Simulation summary

Calculations on a neutral Hf-on-Ti antisite in HfInNTi [P-3m1, trigonal] (calculated in a cell of 32 atoms) with r2SCAN meta-GGA yield a mean outward shift of the defect site's first shell of neighbours of 0.034 Å and a largest shift of a host atom of 0.061 Å. With MACE-MPA-0 (machine-learned potential), we obtain for Ir5Rh4 [I4/mmm, tetragonal] an energy of formation of -0.02 eV per atom. Calculations on a neutral Ga monovacancy in Ga4MgV2 [I4/mmm, tetragonal] (calculated in a cell of 28 atoms) with r2SCAN meta-GGA yield a mean outward shift of the defect site's first shell of neighbours of -0.203 Å and a largest shift of a host atom of 2.052 Å. With r2SCAN meta-GGA, we obtain for a neutral Ag-on-Sb antisite in AgAu2InSb [P3m1, trigonal] (relative to the pure elements, supercell of 30 atoms) a defect formation energy of 0.12 eV. With PBEsol+DMFT, we obtain for AgFe5Ge2 [R3m, rhombohedral] (dopants on nearby sites) a largest lasting moment of a d shell in the paramagnet of 2.463 μB and a largest instantaneous moment of a d shell of 2.688 μB. Calculations on a Sr substitutional on Ca in BiCaPd6 [P4/mmm, tetragonal] (1 in every 4 substituted) with optB88-vdW yield a density of states within about 0.4 eV of the Fermi level of 0.516 states/eV per atom. Calculations on a 2D sheet of NiSe [P-3m1, trigonal] (4-layer slab) with r2SCAN+rVV10 yield a density of states within about 0.2 eV of the Fermi level of 0.840 states/eV per atom. With DFT (PBEsol), we obtain for Se substituting for I in a sheet of ZrS2I2 (1 in 12) a substitution energy of 1.55 eV. Calculations on a slab model of the (100) surface of As2CoLaNi (~8 Å thick) with r2SCAN meta-GGA (remark: doubtful) yield a work function of 3.98 eV. With DFT (PBEsol), we obtain for the (001) surface of TiNb2Ge6 [C222] (6.8 Å film) a density of states within about 0.2 eV of the Fermi level of 1.036 states/eV per atom. Calculations on the (100) surface of TiGeO4 [I-4m2] (3.7 Å film) with MACE-MPA-0 (machine-learned potential) yield a surface energy of 0.53 J/m². Calculations on Fe2Ir [C2/m, monoclinic] with r2SCAN meta-GGA yield a net moment of 2.16 μB per atom. Calculations on O5PRh [C2/c, monoclinic] with HSE06 hybrid DFT yield a largest spin moment on one atom of 0.801 μB. Calculations on Cd2SSe2Zn(1 1 0) [Cmc21, orthorhombic] (film thickness 18.6 Å) with DFT-LDA (remark: doubtful: it includes the strain energy of another functional's geometry) yield a surface energy of 0.94 J/m². Calculations on a W substitutional on Cu in β-CCuNS [P63mc, hexagonal] (1 in every 8 substituted) with DFT (PBEsol) (remark: doubtful: the moment doesn't fit the electron count, so bands are partly filled on this k-mesh) yield a computed widest gap near the Fermi level of 0.468 eV and a computed gap between filled and empty levels of 0.000 eV. Experiment gives undoped CCuNS (P63mc) a band gap of 3.6 eV. Calculations on a neutral P-on-Ru antisite in TaRuP [Pnma] (24-atom cell, from the pure elements) with r2SCAN meta-GGA yield a defect formation energy of 3.46 eV. Calculations on ordered Ga0.5Al0.5As [P-3m1, trigonal] with optPBE-vdW yield a density of states within about 0.4 eV of the Fermi level of 0.376 states/eV per atom. Calculations on orthorhombic Se2Si [Ibam, orthorhombic] with rev-vdW-DF2 yield a computed widest gap near the Fermi level of 1.636 eV and a computed gap between filled and empty levels of 1.636 eV. In the lab, Se2Si (phase not stated) shows a band gap of 2.4 eV. Calculations on a neutral Al monovacancy (site 1 of 3) in Al3Ga4N5P2 [Cm, monoclinic] (calculated in a cell of 28 atoms) with r2SCAN meta-GGA (remark: doubtful) yield a net spin moment of the cell of 0.500 μB and a largest spin moment on one atom of 0.175 μB. Calculations on Cs3PdH5 [P4/mbm] with r2SCAN meta-GGA yield a lattice constant a of 8.148 Å and a lattice constant c of 6.313 Å. With DFT (PBEsol), we obtain for InAlS2 [P-1] a volume of 23.1 Å³ per atom. Calculations on the (010) surface of KCN [Cc] (6.5 Å film) with PET-OMAD-S (machine-learned potential) (remark: doubtful) yield a surface energy of 0.18 J/m². Calculations on Y2Zn3Zr [P-3m1, trigonal] with MGGAC yield a computed band gap of 0.00 eV. With DFT (PBEsol), we obtain for a Mg substitutional on In (site 1 of 2) in In3MnPt12 [P4/mmm, tetragonal] (1 in every 6 substituted) a lattice constant a of 3.959 Å, a lattice constant c of 15.77 Å, a mean distance from the doped site to its 12 nearest neighbours of 2.790 Å and a change in volume per atom of -0.743 %.